- 2H-MoTe2 (space group P63/mmc): r2SCAN+rVV10 calculated direct gap Eg^dir 1.09 eV [measured: smallest direct gap 1.06 eV (spectroscopic ellipsometry)]